How well do first-principles methods describe LiInF4 (Pbcn)?

Volume: experiment: 11.54 Å³/atom (diffraction) | calculated: r²SCAN 11.53 Å³/atom; SevenNet-0+D3(BJ) (machine-learned potential) 11.95 Å³/atom; PBEsol 11.65 Å³/atom; HSE06 11.77 Å³/atom; r²SCAN+rVV10 11.35 Å³/atom; the RPA on the volume (on PBEsol's orbitals) 11.57 Å³/atom